Relaxed structures from a DFT study of Ag on Li's site in LiTaO3 (R3c)

They can include metastable forms and reference structures, such as a clean host or a free molecule. Learned potentials proposed many of the starting structures, and made any amorphous part.

A periodic cell (AgLi15O48Ta16), relaxed in r2SCAN with forces of up to 0.26 eV/Å left:
80
Lattice="5.1374 -8.8982 0 -5.1374 -8.8982 0 -5.1374 -2.9661 -9.201" pbc="T T T"
Li -2.559 -16.3 -9.161
Li -5.152 -11.869 -9.158
Li -2.554 -7.426 -9.157
Ta -5.139 -14.831 -8.466
Ta -7.683 -10.358 -8.459
Ta -2.606 -10.37 -8.459
Ta -5.134 -5.968 -8.459
O -4.171 -19.455 -7.466
O -4.128 -16.154 -7.509
O -6.789 -15.039 -7.512
O -1.642 -15.035 -7.493
O -4.49 -13.291 -7.516
O -6.705 -11.7 -7.491
O -1.604 -11.677 -7.475
O -4.244 -10.571 -7.506
O -7.029 -8.829 -7.512
O -1.922 -8.85 -7.5
O -4.133 -7.286 -7.503
O -4.486 -4.447 -7.478
Li -2.566 -13.34 -6.861
Li 0.003 -8.898 -6.858
Li -2.572 -4.452 -6.86
Li -5.137 -8.898 -6.845
Ta -2.563 -16.315 -6.173
Ta -5.143 -11.866 -6.172
Ta 0 -11.869 -6.199
Ta -2.569 -7.427 -6.169
O -3.553 -17.641 -5.214
O -3.22 -14.776 -5.22
O -6.134 -13.203 -5.217
O -1.015 -13.176 -5.232
O -3.494 -12.052 -5.213
O -5.78 -10.332 -5.203
O -0.624 -10.324 -5.233
O -3.569 -8.742 -5.199
O -6.059 -7.621 -5.196
O -0.909 -7.612 -5.217
O -3.219 -5.894 -5.218
O -3.492 -3.189 -5.226
Li -0.016 -14.813 -4.585
Li -2.538 -10.374 -4.584
Li -2.573 -1.507 -4.587
Li 0.003 -5.933 -4.55
Ta -2.58 -13.348 -3.9
Ta -5.14 -8.9 -3.869
Ta 0.001 -8.891 -3.897
Ta -2.564 -4.457 -3.895
O -1.549 -14.647 -2.956
O -1.638 -9.124 -2.963
O -1.943 -2.913 -2.961
O -1.645 -18.001 -2.894
O -4.214 -13.538 -2.917
O 0.917 -13.531 -2.927
O -1.895 -11.817 -2.935
O -4.135 -10.22 -2.89
O 0.988 -10.235 -2.925
O -4.49 -7.367 -2.899
O 0.657 -7.367 -2.923
O -1.575 -5.776 -2.912
Li -2.551 -16.276 -2.257
Li 0.001 -11.863 -2.26
Li -2.541 -7.447 -2.26
Li -0.04 -2.971 -2.249
Ta 0.015 -14.767 -1.606
Ta -2.516 -10.436 -1.611
Ta 2.503 -10.406 -1.604
Ta 0.001 -5.937 -1.576
O -1.153 -15.96 -0.669
O -2.945 -8.812 -0.674
O -1.018 -1.91 -0.658
O -0.65 -13.262 -0.626
O -3.559 -11.691 -0.595
O 1.54 -11.732 -0.625
O -0.885 -10.601 -0.622
O 1.934 -8.863 -0.601
O -0.96 -7.234 -0.581
O -3.507 -6.135 -0.592
O 1.62 -6.112 -0.586
O -0.641 -4.432 -0.593
Ag -5.117 -8.895 -0.43

A periodic cell (AgLi15O48Ta16, charge +2, atomic moments summing to 1.8 μB), relaxed in r2SCAN with forces of up to 0.50 eV/Å left:
80
Lattice="5.1374 -8.8982 0 -5.1374 -8.8982 0 -5.1374 -2.9661 -9.201" pbc="T T T"
Li -7.664 -16.275 -9.169
Li -2.602 -16.286 -9.162
Li -5.122 -11.912 -9.17
Ag 0.007 -11.868 -9.072
Ta -5.138 -14.83 -8.468
Ta -7.587 -10.339 -8.505
Ta -2.663 -10.301 -8.498
Ta -5.156 -6.052 -8.502
O -4.198 -19.496 -7.537
O -4.124 -16.15 -7.515
O -6.792 -15.052 -7.524
O -1.648 -15.043 -7.515
O -4.497 -13.287 -7.523
O -6.698 -11.698 -7.509
O -1.563 -11.686 -7.535
O -4.229 -10.57 -7.503
O -7.036 -8.841 -7.508
O -1.919 -8.849 -7.511
O -4.14 -7.28 -7.502
O -4.501 -4.409 -7.54
Li -7.688 -13.358 -6.909
Li -2.578 -13.359 -6.926
Li -0.004 -8.878 -6.891
Li -5.134 -8.896 -6.764
Ta -2.575 -16.314 -6.159
Ta -5.134 -11.875 -6.162
Ta -2.561 -7.411 -6.158
Ta 0.003 -11.866 -6.073
O -3.582 -17.65 -5.23
O -3.22 -14.776 -5.213
O -6.138 -13.198 -5.21
O -0.991 -13.208 -5.21
O -3.476 -12.067 -5.223
O -5.766 -10.332 -5.216
O -0.665 -10.328 -5.217
O -3.573 -8.726 -5.209
O -6.069 -7.627 -5.206
O -0.914 -7.613 -5.203
O -3.215 -5.865 -5.235
O -3.478 -3.149 -5.202
Li -5.136 -14.829 -4.637
Li -7.677 -10.355 -4.581
Li -2.594 -10.366 -4.593
Li -5.132 -5.96 -4.58
Ta -2.584 -13.366 -3.887
Ta -5.139 -8.901 -3.865
Ta -0.004 -8.877 -3.881
Ta -2.545 -4.45 -3.883
O -1.651 -18.014 -2.915
O -1.563 -14.655 -2.92
O -4.226 -13.541 -2.91
O 0.927 -13.54 -2.925
O -1.909 -11.825 -2.929
O -4.125 -10.217 -2.907
O 0.987 -10.228 -2.922
O -1.634 -9.107 -2.918
O -4.498 -7.362 -2.914
O 0.669 -7.364 -2.91
O -1.57 -5.79 -2.912
O -1.928 -2.926 -2.92
Li -2.512 -16.316 -2.291
Li 0.002 -11.875 -2.254
Li -2.587 -7.445 -2.31
Li -0.018 -2.926 -2.279
Ta 0.042 -14.773 -1.62
Ta -2.53 -10.451 -1.624
Ta 2.496 -10.382 -1.621
Ta 0.002 -5.933 -1.634
O -1.046 -16.112 -0.664
O -3.15 -8.836 -0.664
O -0.941 -1.746 -0.658
O -0.635 -13.283 -0.629
O -3.578 -11.696 -0.608
O 1.557 -11.706 -0.618
O -0.917 -10.593 -0.616
O 1.941 -8.848 -0.608
O -0.97 -7.265 -0.618
O -3.497 -6.147 -0.601
O 1.64 -6.104 -0.61
O -0.665 -4.417 -0.621

A periodic cell (AgLi15O48Ta16, charge +4), relaxed in r2SCAN with forces of up to 0.18 eV/Å left:
80
Lattice="5.1374 -8.8982 0 -5.1374 -8.8982 0 -5.1374 -2.9661 -9.201" pbc="T T T"
Li -5.148 -11.789 -9.169
Li -2.63 -7.459 -9.161
Li -7.634 -7.443 -9.163
Ta -5.135 -14.83 -8.425
Ta -2.573 -10.444 -8.435
Ta -7.763 -10.349 -8.431
Ta -5.089 -5.904 -8.43
Li -5.136 -8.895 -7.799
O -1.613 -15.02 -7.49
O -6.73 -11.678 -7.489
O -4.236 -10.601 -7.49
O -1.928 -8.89 -7.491
O -7.058 -8.826 -7.495
O -4.113 -7.267 -7.495
O -4.206 -19.425 -7.396
O -4.144 -16.151 -7.436
O -6.775 -15.03 -7.44
O -4.489 -13.317 -7.434
O -1.623 -11.73 -7.4
O -4.438 -4.433 -7.409
Li -2.558 -13.373 -6.851
Li -7.686 -13.321 -6.862
Li -0.031 -8.898 -6.852
Ta -2.602 -16.306 -6.205
Ta -5.131 -11.9 -6.209
Ta -0.005 -11.872 -6.248
Ta -2.541 -7.392 -6.211
O -3.205 -14.753 -5.209
O -6.165 -13.202 -5.209
O -5.905 -10.37 -5.154
O -3.486 -8.824 -5.157
O -0.904 -7.637 -5.202
O -6.026 -7.505 -5.155
O -3.505 -17.591 -5.139
O -1.016 -13.105 -5.109
O -3.565 -12.033 -5.134
O -0.56 -10.358 -5.115
O -3.206 -5.962 -5.144
O -3.559 -3.228 -5.101
Li 0.017 -14.683 -4.685
Li -2.446 -10.468 -4.685
Li 2.433 -10.441 -4.687
Li 0.002 -5.931 -4.585
Ta -5.137 -8.901 -4.278
Ta -2.618 -13.404 -3.883
Ta -0.029 -8.831 -3.885
Ta -2.499 -4.462 -3.891
Li 0.006 -11.864 -3.373
O 0.912 -13.614 -2.919
O -4.233 -13.542 -2.87
O -1.958 -11.777 -2.928
O 1.054 -10.205 -2.92
O 0.667 -7.352 -2.878
O -1.562 -5.793 -2.871
O -1.581 -14.639 -2.836
O -1.61 -9.103 -2.832
O -1.939 -2.947 -2.84
O -1.516 -17.941 -2.737
O -4.251 -10.143 -2.739
O -4.503 -7.521 -2.735
Li -2.514 -7.413 -2.22
Li 2.538 -7.364 -2.23
Li -0.028 -3.016 -2.226
Ta 0.006 -14.632 -1.56
Ta -2.402 -10.494 -1.564
Ta 2.394 -10.476 -1.567
Ta -0.004 -5.937 -1.579
Ag -5.136 -8.9 -1.44
O -0.954 -16.206 -0.6
O -3.529 -11.668 -0.56
O -3.273 -8.861 -0.609
O 1.936 -8.904 -0.565
O -3.543 -6.118 -0.556
O -0.904 -1.622 -0.599
O -0.724 -13.293 -0.494
O 1.59 -11.778 -0.502
O -0.877 -10.532 -0.493
O -1.035 -7.21 -0.543
O 1.621 -6.193 -0.54
O -0.584 -4.394 -0.549

A periodic cell (AgLi15O48Ta16, charge +1, atomic moments summing to 0.9 μB), relaxed in r2SCAN with forces of up to 0.32 eV/Å left:
80
Lattice="5.1374 -8.8982 0 -5.1374 -8.8982 0 -5.1374 -2.9661 -9.201" pbc="T T T"
Li -7.671 -16.294 -9.167
Li -2.577 -16.283 -9.16
Li -5.121 -11.892 -9.174
Ta -5.139 -14.834 -8.47
Ta -7.618 -10.342 -8.5
Ta -2.638 -10.321 -8.495
Ta -5.121 -6.006 -8.444
O -1.55 -11.695 -7.561
O -4.189 -19.509 -7.543
O -4.131 -16.156 -7.515
O -6.788 -15.052 -7.518
O -1.653 -15.047 -7.514
O -4.496 -13.288 -7.524
O -6.705 -11.701 -7.511
O -4.233 -10.575 -7.507
O -1.909 -8.859 -7.5
O -7.037 -8.842 -7.51
O -4.131 -7.316 -7.503
O -4.478 -4.518 -7.395
Li -2.571 -13.347 -6.928
Li 0.005 -8.904 -6.879
Li -2.549 -4.47 -6.872
Li -5.134 -8.906 -6.786
Ta -2.57 -16.31 -6.169
Ta -5.144 -11.87 -6.171
Ta -2.561 -7.425 -6.161
Ta 0.014 -11.888 -6.133
O -3.565 -17.647 -5.226
O -3.234 -14.777 -5.221
O -6.139 -13.199 -5.218
O -1.023 -13.184 -5.223
O -3.489 -12.054 -5.225
O -5.774 -10.328 -5.216
O -0.632 -10.335 -5.234
O -3.568 -8.739 -5.199
O -6.065 -7.623 -5.206
O -0.909 -7.62 -5.208
O -3.204 -5.89 -5.212
O -3.477 -3.154 -5.205
Li -0.005 -14.831 -4.591
Li -7.686 -10.368 -4.577
Li -2.561 -10.373 -4.602
Li -0.009 -5.936 -4.606
Ta -2.595 -13.356 -3.902
Ta -5.134 -8.901 -3.863
Ta 0.005 -8.887 -3.886
Ta -2.559 -4.449 -3.885
O -1.559 -14.641 -2.962
O -1.642 -18.002 -2.903
O -4.232 -13.54 -2.912
O 0.917 -13.521 -2.94
O -1.911 -11.823 -2.934
O -4.136 -10.219 -2.895
O 1.001 -10.229 -2.919
O -1.633 -9.122 -2.938
O -4.499 -7.361 -2.904
O 0.659 -7.368 -2.915
O -1.582 -5.783 -2.91
O -1.923 -2.92 -2.929
Li -2.529 -16.291 -2.286
Li 0.004 -11.865 -2.264
Li -2.577 -7.447 -2.305
Li -0.026 -2.943 -2.244
Ta 0.015 -14.765 -1.617
Ta -2.523 -10.453 -1.624
Ta 2.521 -10.392 -1.608
Ta -0.013 -5.919 -1.605
O -1.145 -15.969 -0.696
O -3.115 -8.833 -0.687
O -0.937 -1.794 -0.656
O -0.636 -13.242 -0.646
O -3.564 -11.692 -0.587
O 1.565 -11.705 -0.609
O -0.907 -10.581 -0.617
O 1.947 -8.851 -0.61
O -0.986 -7.268 -0.621
O -3.514 -6.14 -0.597
O 1.598 -6.1 -0.581
O -0.658 -4.419 -0.606
Ag -5.118 -8.885 0

A periodic cell (AgLi15O48Ta16, charge +3, atomic moments summing to 0.9 μB), relaxed in r2SCAN with forces of up to 0.13 eV/Å left:
80
Lattice="5.1374 -8.8982 0 -5.1374 -8.8982 0 -5.1374 -2.9661 -9.201" pbc="T T T"
Li -5.138 -11.8 -9.16
Li -7.636 -7.445 -9.169
Li -2.626 -7.441 -9.147
Ta -5.135 -14.837 -8.434
Ta -7.75 -10.377 -8.444
Ta -2.565 -10.437 -8.444
Ta -5.107 -5.893 -8.443
Li -5.138 -8.895 -7.745
O -1.614 -15.018 -7.482
O -6.718 -11.679 -7.463
O -4.23 -10.612 -7.497
O -1.939 -8.893 -7.474
O -7.057 -8.821 -7.499
O -4.118 -7.258 -7.497
O -4.202 -19.43 -7.414
O -4.144 -16.156 -7.438
O -6.772 -15.041 -7.436
O -4.486 -13.325 -7.435
O -1.615 -11.73 -7.414
O -4.434 -4.426 -7.425
Li -2.56 -13.376 -6.857
Li -7.678 -13.334 -6.87
Li -0.033 -8.896 -6.862
Ta -2.595 -16.32 -6.211
Ta -5.124 -11.898 -6.204
Ta 0.003 -11.869 -6.248
Ta -2.568 -7.407 -6.198
O -3.196 -14.756 -5.209
O -6.154 -13.209 -5.201
O -5.872 -10.378 -5.157
O -0.912 -7.635 -5.204
O -6.032 -7.515 -5.161
O -3.513 -17.601 -5.145
O -0.999 -13.107 -5.112
O -3.543 -12.034 -5.145
O -0.57 -10.356 -5.135
O -3.509 -8.802 -5.13
O -3.215 -5.951 -5.145
O -3.548 -3.216 -5.109
Li 0.007 -14.707 -4.657
Li -2.459 -10.444 -4.663
Li -5.127 -14.838 -4.599
Li 2.47 -10.427 -4.637
Ta -5.176 -8.899 -4.209
Ta -2.613 -13.39 -3.883
Ta -0.026 -8.836 -3.89
Ta -2.501 -4.469 -3.89
Li -0.009 -11.868 -3.374
O -1.629 -17.986 -2.866
O 0.912 -13.597 -2.913
O -4.231 -13.533 -2.877
O -1.961 -11.772 -2.931
O 1.003 -10.229 -2.912
O -1.617 -9.107 -2.863
O 0.662 -7.351 -2.885
O -1.568 -5.794 -2.863
O -1.578 -14.636 -2.845
O -1.943 -2.953 -2.849
O -4.261 -10.13 -2.705
O -4.536 -7.497 -2.739
Li 2.547 -7.388 -2.275
Li -2.534 -7.428 -2.236
Li -0.031 -3 -2.227
Ta 0.012 -14.648 -1.565
Ta -2.409 -10.468 -1.55
Ta 2.396 -10.462 -1.585
Ta 0.009 -5.932 -1.571
Ag -5.155 -8.892 -1.383
O -0.973 -16.184 -0.585
O -3.53 -11.659 -0.555
O 1.934 -8.891 -0.582
O -3.11 -8.838 -0.6
O -3.533 -6.123 -0.563
O -0.586 -4.388 -0.556
O -0.942 -1.654 -0.588
O -0.722 -13.307 -0.491
O 1.592 -11.771 -0.508
O -0.864 -10.546 -0.501
O -0.984 -7.188 -0.513
O 1.637 -6.172 -0.545

A periodic cell (AgLi15O48Ta16, charge +4), relaxed in r2SCAN with forces of up to 0.10 eV/Å left:
80
Lattice="5.1374 -8.8982 0 -5.1374 -8.8982 0 -5.1374 -2.9661 -9.201" pbc="T T T"
Li -2.659 -16.292 -9.168
Li -7.64 -16.244 -9.165
Li -5.102 -11.952 -9.172
Ag 0.006 -11.868 -8.913
Ta -5.138 -14.828 -8.464
Ta -7.528 -10.338 -8.533
Ta -2.691 -10.251 -8.526
Ta -5.187 -6.111 -8.537
O -4.249 -19.531 -7.592
O -1.509 -11.716 -7.587
O -4.505 -4.348 -7.593
O -4.115 -16.145 -7.522
O -6.788 -15.05 -7.52
O -1.645 -15.046 -7.51
O -4.502 -13.281 -7.526
O -6.692 -11.696 -7.506
O -4.201 -10.575 -7.492
O -7.054 -8.864 -7.5
O -1.924 -8.841 -7.516
O -4.145 -7.254 -7.5
Li -5.156 -17.74 -6.935
Li -2.6 -13.393 -6.941
Li -7.644 -13.35 -6.938
Li -5.134 -8.895 -6.721
Ta -2.589 -16.323 -6.156
Ta -5.115 -11.882 -6.151
Ta -2.566 -7.389 -6.155
Ta 0.001 -11.869 -5.995
O -3.618 -17.661 -5.241
O -3.218 -14.788 -5.195
O -6.13 -13.187 -5.191
O -0.954 -13.242 -5.177
O -3.448 -12.095 -5.228
O -5.747 -10.336 -5.222
O -0.708 -10.348 -5.183
O -3.583 -8.706 -5.22
O -6.081 -7.643 -5.216
O -0.928 -7.613 -5.189
O -3.21 -5.833 -5.237
O -3.467 -3.107 -5.178
Li -5.138 -14.829 -4.707
Li -2.651 -10.364 -4.593
Li -7.647 -10.314 -4.597
Li -5.106 -6.01 -4.591
Ta -2.577 -13.402 -3.879
Ta -5.139 -8.898 -3.872
Ta -0.037 -8.866 -3.882
Ta -2.522 -4.429 -3.877
O -1.658 -18.023 -2.938
O -1.577 -14.676 -2.867
O -4.226 -13.536 -2.904
O 0.946 -13.531 -2.901
O -1.91 -11.844 -2.911
O -4.108 -10.217 -2.936
O 0.975 -10.213 -2.905
O -1.644 -9.09 -2.871
O 0.667 -7.363 -2.909
O -4.505 -7.345 -2.939
O -1.569 -5.788 -2.906
O -1.907 -2.923 -2.872
Li -5.126 -11.803 -2.352
Li -2.622 -7.433 -2.353
Li -2.518 -16.348 -2.341
Li 0.002 -11.862 -2.229
Ta 0.004 -5.936 -1.69
Ta 0.078 -14.763 -1.634
Ta -2.544 -10.488 -1.643
Ta 2.471 -10.348 -1.638
O -0.934 -16.228 -0.601
O -0.619 -13.311 -0.612
O -3.609 -11.704 -0.621
O 1.567 -11.675 -0.611
O -0.945 -10.599 -0.609
O -3.306 -8.868 -0.61
O 1.95 -8.815 -0.622
O -0.961 -7.294 -0.632
O -3.469 -6.17 -0.618
O 1.659 -6.09 -0.627
O -0.694 -4.42 -0.632
O -0.89 -1.597 -0.601

A periodic cell (AgLi15O48Ta16, charge +3, atomic moments summing to 0.9 μB), relaxed in r2SCAN with forces of up to 0.12 eV/Å left:
80
Lattice="5.1374 -8.8982 0 -5.1374 -8.8982 0 -5.1374 -2.9661 -9.201" pbc="T T T"
Li -5.133 -11.803 -9.153
Li -2.632 -7.454 -9.16
Li -7.644 -7.449 -9.162
Ta -5.144 -14.829 -8.433
Ta -7.761 -10.36 -8.442
Ta -2.554 -10.433 -8.449
Ta -5.118 -5.901 -8.443
Li -5.139 -8.892 -7.735
O -1.619 -15.03 -7.463
O -6.729 -11.667 -7.473
O -4.227 -10.605 -7.496
O -1.927 -8.89 -7.483
O -7.071 -8.824 -7.503
O -4.113 -7.271 -7.494
O -4.21 -19.43 -7.413
O -4.157 -16.152 -7.434
O -6.783 -15.031 -7.441
O -4.502 -13.316 -7.435
O -1.614 -11.735 -7.417
O -4.441 -4.435 -7.426
Li -2.572 -13.375 -6.863
Li -7.683 -13.323 -6.871
Li -0.035 -8.897 -6.858
Ta -2.606 -16.313 -6.201
Ta -5.131 -11.874 -6.198
Ta -0.002 -11.881 -6.25
Ta -2.558 -7.393 -6.211
O -3.214 -14.758 -5.203
O -6.157 -13.198 -5.209
O -3.492 -8.819 -5.16
O -0.911 -7.643 -5.201
O -6.048 -7.531 -5.163
O -3.511 -17.61 -5.143
O -1.007 -13.116 -5.114
O -3.548 -12.033 -5.143
O -5.872 -10.362 -5.13
O -0.566 -10.371 -5.118
O -3.212 -5.952 -5.145
O -3.545 -3.22 -5.126
Li -2.456 -10.45 -4.664
Li 0.005 -14.725 -4.626
Li 2.466 -10.441 -4.649
Li -0.005 -5.937 -4.603
Ta -5.121 -8.87 -4.207
Ta -2.624 -13.398 -3.885
Ta -0.017 -8.842 -3.884
Ta -2.502 -4.461 -3.896
Li 0.001 -11.845 -3.374
O 0.916 -13.553 -2.91
O -4.232 -13.536 -2.864
O -1.953 -11.779 -2.927
O 1.05 -10.208 -2.917
O -4.492 -7.394 -2.868
O 0.674 -7.358 -2.885
O -1.562 -5.786 -2.872
O -1.939 -2.936 -2.871
O -1.582 -14.63 -2.848
O -1.609 -9.107 -2.844
O -1.507 -17.942 -2.713
O -4.223 -10.125 -2.735
Li -2.542 -7.41 -2.273
Li 2.558 -7.371 -2.238
Li -0.031 -2.991 -2.233
Ta 0.019 -14.637 -1.582
Ta -2.421 -10.486 -1.567
Ta 2.417 -10.484 -1.55
Ta -0.002 -5.952 -1.573
Ag -5.123 -8.887 -1.386
O -0.958 -16.161 -0.591
O -3.539 -11.671 -0.565
O 1.944 -8.909 -0.56
O -3.238 -8.846 -0.603
O 1.632 -6.193 -0.55
O -3.53 -6.12 -0.575
O -0.972 -1.776 -0.584
O -0.724 -13.301 -0.5
O 1.57 -11.787 -0.508
O -0.891 -10.53 -0.491
O -1.018 -7.229 -0.542
O -0.586 -4.444 -0.521

A periodic cell (AgLi37O114Ta38), relaxed in r2SCAN with forces of up to 0.11 eV/Å left:
190
Lattice="7.706 10.3812 4.6005 12.8434 -1.483 -4.6005 -5.1374 11.8642 -4.6005" pbc="T T T"
O 8.352 8.897 -7.463
O 6.098 10.566 -7.461
O 8.668 11.684 -7.461
Li 5.134 8.896 -6.855
Li 10.275 8.894 -6.854
Li 7.705 13.349 -6.854
Ta 10.282 5.929 -6.168
Ta 2.564 10.375 -6.168
Ta 7.706 10.379 -6.188
Ta 10.273 14.836 -6.168
O 12.204 3.067 -5.242
O 9.28 4.605 -5.214
O 6.79 5.731 -5.22
O 11.928 5.741 -5.214
O 4.494 7.46 -5.214
O 9.632 7.458 -5.215
O 1.578 9.046 -5.212
O 6.702 9.065 -5.207
O 11.844 9.06 -5.212
O -0.877 10.145 -5.241
O 4.212 10.177 -5.214
O 9.348 10.17 -5.208
O 1.918 11.909 -5.216
O 7.07 11.909 -5.21
O 12.193 11.913 -5.22
O 4.138 13.501 -5.218
O 9.278 13.51 -5.212
O 6.783 14.625 -5.214
O 11.923 14.632 -5.215
O 9.615 16.359 -5.215
O 11.793 17.933 -5.239
Li 10.279 2.963 -4.561
Li 2.574 7.41 -4.558
Li 7.706 7.42 -4.559
Li 12.845 7.421 -4.558
Li -0.003 11.861 -4.561
Li 5.144 11.861 -4.559
Li 10.27 11.859 -4.559
Li 7.7 16.31 -4.558
Li 12.843 16.316 -4.561
Ta 10.243 0.004 -3.853
Ta 7.709 4.453 -3.878
Ta 12.845 4.454 -3.871
Ta 0.002 8.892 -3.871
Ta 5.141 8.901 -3.875
Ta 10.268 8.899 -3.875
Ta 2.569 13.34 -3.877
Ta 7.706 13.34 -3.875
Ta 12.836 13.348 -3.878
Ta -2.551 13.371 -3.853
Ta 10.268 17.795 -3.871
Ta 15.422 17.767 -3.852
O 8.594 -0.19 -2.915
O 5.78 1.535 -2.921
O 10.915 1.533 -2.904
O 3.57 3.124 -2.911
O 8.706 3.131 -2.914
O 13.848 3.126 -2.918
O 11.199 4.243 -2.914
O 6.06 4.257 -2.925
O 3.217 5.982 -2.923
O 8.354 5.984 -2.919
O 13.491 5.988 -2.924
O 1.008 7.569 -2.921
O 6.141 7.579 -2.912
O 11.275 7.575 -2.917
O -1.649 8.691 -2.92
O 3.49 8.694 -2.918
O 8.627 8.694 -2.912
O 13.76 8.695 -2.923
O 0.642 10.426 -2.915
O 5.783 10.429 -2.913
O 10.915 10.429 -2.914
O 16.059 10.43 -2.914
O -1.564 12.028 -2.901
O 3.572 12.02 -2.917
O 8.707 12.024 -2.91
O 13.832 12.02 -2.923
O 0.925 13.141 -2.915
O 6.06 13.138 -2.914
O 11.19 13.143 -2.918
O 16.33 13.139 -2.92
O -1.895 14.898 -2.916
O 3.223 14.87 -2.926
O 8.351 14.877 -2.919
O 13.484 14.875 -2.916
O 16.416 16.438 -2.914
O 1.005 16.474 -2.919
O 6.139 16.469 -2.921
O 11.275 16.477 -2.912
O 3.488 17.592 -2.913
O 8.618 17.589 -2.923
O 13.764 17.586 -2.902
O 10.918 19.33 -2.92
Li 7.697 1.492 -2.256
Li 5.138 5.939 -2.266
Li 10.275 5.931 -2.264
Li 15.388 5.919 -2.262
Li 0.001 5.957 -2.263
Li 2.567 10.379 -2.264
Li 7.705 10.38 -2.258
Li 12.835 10.378 -2.266
Li 0.011 14.832 -2.257
Li 5.142 14.824 -2.266
Li 10.273 14.83 -2.264
Li 15.407 14.817 -2.257
Li 7.727 19.264 -2.262
Ta 0.02 3.035 -1.613
Ta 5.154 2.975 -1.576
Ta 10.276 2.958 -1.576
Ta 2.571 7.42 -1.576
Ta 7.707 7.411 -1.574
Ta 12.837 7.413 -1.576
Ta 17.91 7.396 -1.612
Ta -0.006 11.866 -1.576
Ta 5.135 11.864 -1.574
Ta 10.277 11.864 -1.574
Ta 15.395 11.872 -1.576
Ta 2.569 16.293 -1.576
Ta 7.711 16.307 -1.576
Ta 12.849 16.316 -1.575
Ta 5.189 20.708 -1.614
O 2.186 0.079 -0.668
O 19.391 10.75 -0.665
O 1.544 20.32 -0.664
O 4.182 1.692 -0.573
O 1.63 2.759 -0.597
O 6.805 2.766 -0.625
O 4.49 4.512 -0.635
O 9.625 4.497 -0.618
O 1.575 6.099 -0.611
O 6.707 6.087 -0.619
O 11.838 6.086 -0.624
O 4.22 7.209 -0.629
O 9.356 7.21 -0.614
O 14.482 7.212 -0.612
O 7.068 8.946 -0.611
O 12.2 8.95 -0.63
O 17.346 8.932 -0.598
O 1.922 8.953 -0.626
O 4.136 10.539 -0.613
O 9.271 10.546 -0.608
O 14.401 10.531 -0.632
O 1.651 11.663 -0.617
O 6.782 11.654 -0.61
O 11.926 11.663 -0.621
O 16.995 11.674 -0.576
O 4.488 13.396 -0.622
O 9.63 13.396 -0.615
O 14.754 13.409 -0.626
O 1.562 14.971 -0.623
O 6.702 14.988 -0.628
O 11.845 14.985 -0.615
O 4.231 16.105 -0.634
O 9.361 16.107 -0.625
O 1.944 17.782 -0.578
O 7.065 17.835 -0.613
O 4.143 19.456 -0.597
Li 7.706 4.448 0.043
Li 2.572 4.455 0.041
Li 5.137 8.893 0.024
Li 10.28 8.899 0.023
Li 15.405 8.896 0.041
Li 2.569 13.347 0.043
Li 7.703 13.349 0.024
Li 12.845 13.345 0.043
Li 5.143 17.791 0.041
Ta 5.128 5.919 0.715
Ta 10.265 5.909 0.714
Ta 2.554 10.399 0.715
Ta 7.704 10.38 0.729
Ta 12.857 10.38 0.714
Ta 5.129 14.843 0.714
Ta 10.297 14.832 0.715
O 5.757 7.467 1.641
O 11.205 10.151 1.64
O 6.155 13.528 1.643
O 3.483 5.73 1.682
O 10.947 7.446 1.666
O 3.542 9.043 1.669
O 8.71 9.058 1.7
O 13.846 9.052 1.683
O 6.056 10.173 1.698
O 8.349 11.915 1.697
O 8.627 14.657 1.667
O 5.787 16.365 1.68
Li 7.663 7.4 2.348
Li 10.306 11.832 2.345
Li 5.147 11.906 2.347
Ag 7.708 10.382 4.167
